DFT results

Compound & Space group & System & Method & Remark & Result & measured \\
\hline
rhombohedral MoS$_{2}$ & - & isolated sheet, 2L & PET-MAD-S 1.6+D3(BJ) (machine-learned potential) & - & cleavage energy E$_{cl}$ 0.49 J m-2 & - \\
CuAu-type CuInSe$_{2}$ & - & indium-site lead, 1 out of 8 & DFT (LDA) & - & computed largest energy gap near the Fermi level 0.201 eV; computed electronic gap between occupied and empty levels 0.000 eV & undoped CuInSe2 (chalcopyrite, I-42d): band gap 1.02 eV (approximate) \\
CGeSi$_{4}$ & Imm2, orthorhombic & (100) surface, slab thickness = 7.2 Å & DFT (PBEsol) & - & DOS near E$_{F}$ (about ±0.2 eV) 0.261 states/eV per atom & - \\
TaMoS4 & C2/m & sheet, 2 layers & PBE+D3(BJ) & - & DOS near E$_{F}$ (about ±0.2 eV) 0.444 states/eV per atom & - \\
LiZrSiP & P4/nmm, tetragonal & - & DFT (PBE) & - & DOS near E$_{F}$ (about ±0.4 eV) 0.177 states/eV per atom & - \\
ordered InP$_{0.5}$As$_{0.5}$ & R3m, rhombohedral & (11$\bar{2}$0) surface, slab thickness = 8.6 Å & DFT (PBE) & - & ionization energy 5.07 eV & - \\
β-CoAl & - & (110) surface, slab thickness = 7.9 Å & DFT (LDA) & - & surface energy 2.57 J m-2 & - \\
rock-salt SrTe & - & (110) surface, slab thickness = 9.4 Å & DFT (PBEsol) & - & electron affinity χ 2.65 eV & SrTe (Fm-3m): electron affinity 2.4 eV (temperature dependence of conductivity and thermionic emission) \\
Ge3N4 & P31c & neutral N vacancy (site 4 of 4), 28-atom cell & revPBE & doubtful: the moment doesn't fit the electron count, so bands are partly filled on this k-mesh & net spin magnetization integrated over the cell 0.545 μ_B; highest spin magnetic moment among all atomic sites 0.091 μ_B & - \\
ordered AlAs$_{0.5}$Sb$_{0.5}$ & P$\bar{4}$m2, tetragonal & aluminum-site magnesium, 1 out of 16 & DFT (r2SCAN) & - & lattice parameter a 4.195 Å; lattice parameter c 5.973 Å; average nearest-neighbor distance at the 4-coordinate dopant site 2.672 Å; relative change in mean atomic volume 0.767 % & - \\
2H-MoTe2 & P63/mmc & sheet, 2 layers & HSE03 & - & computed electronic band gap 1.34 eV & MoTe2 (P63/mmc): optical gap 1.1 eV (monolayer, direct) \\
BiSbSeTe$_{2}$ & R3m, rhombohedral & isolated sheet, 1-layer & PBE+D3(BJ) & - & formation energy per atom -0.16 eV atom⁻¹ & - \\
Ca$_{2}$Y$_{2}$CAs$_{2}$ & P$\bar{6}$m2, hexagonal & - & PET-OMat-S (machine-learned potential) & - & B$_{0}$ 57 GPa & - \\
ordered WS$_{1.75}$Te$_{0.25}$ & Cm, monoclinic & - & PBE+D3(BJ) & - & atomic volume 18.5 A^3/atom & - \\
rock-salt SrO & Fm$\bar{3}$m, cubic & (001) surface, slab thickness = 10.4 Å & DFT (PBEsol) & - & ionization energy 3.64 eV & - \\
ordered Ge$_{1.5}$Sn$_{0.5}$SiN$_{4}$ & Pm, monoclinic & - & DFT (PBE) & - & mass per unit volume 4.741 g/cc; ⟨d$_{NN}$⟩ 1.802 Å; lattice parameter a 8.052 Å; cell parameter along the b axis 3.097 Å; lattice parameter c 8.140 Å; angle between the a and c axes of the conventional cell 119.4 deg & - \\
Hf2Zr3CN4 & Cm & - & DFT (PBEsol) & - & DOS near E$_{F}$ (about ±0.4 eV) 0.289 states/eV per atom & - \\
SrBiTe$_{2}$F & - & neutral tellurium-on-bismuth antisite defect in a sheet, cell size N$_{atoms}$ = 20 & DFT (r2SCAN) & doubtful: the k-mesh, or the interpolation on it, may be too coarse & work function φ 4.44 eV & - \\
ferroelectric LiNbO$_{3}$ & - & - & DFT (PBEsol) & - & atomic volume 10.5 A^3/atom & volume 10.63 Å³/atom (293 K, diffraction) \\
Al$_4$Bi$_2$LaO$_{12}$Sc & P$\bar{4}$2m & - & DFT (PBEsol) & - & effective mass of electrons 0.43 m_e & - \\
FeB (iron boride) & - & (001)-cut slab, roughly 8 Å in thickness, outermost Fe sites occupied by Ni & revPBE & - & computed electronic band gap 0.00 eV & - \\
YSc$_{2}$InN$_{4}$ (yttrium scandium indium nitride) & I$\bar{4}$m2, tetragonal & neutral nitrogen monovacancy (next to 2 In, 3 Sc and 1 Y), (001) biaxial strain ε = -0.75%, 40-atom cell, relative to the pure elements & PET-OMat-S (machine-learned potential) & - & ΔE$_{f}$ 1.74 eV & - \\
ordered W$_{0.25}$Mo$_{0.75}$Se$_{0.5}$Te$_{1.5}$ & P$\bar{6}$m2, hexagonal & selenium-site iodine, 1 out of 6 & rev-vdW-DF2 & - & energy of substitution 0.97 eV & - \\
ordered In$_{0.5}$Al$_{0.5}$As & P3m1, trigonal & (11$\bar{2}$0) surface, slab thickness = 8.3 Å & MS2 & doubtful: it includes the strain energy of another functional's geometry & surface energy 0.58 J m-2 & - \\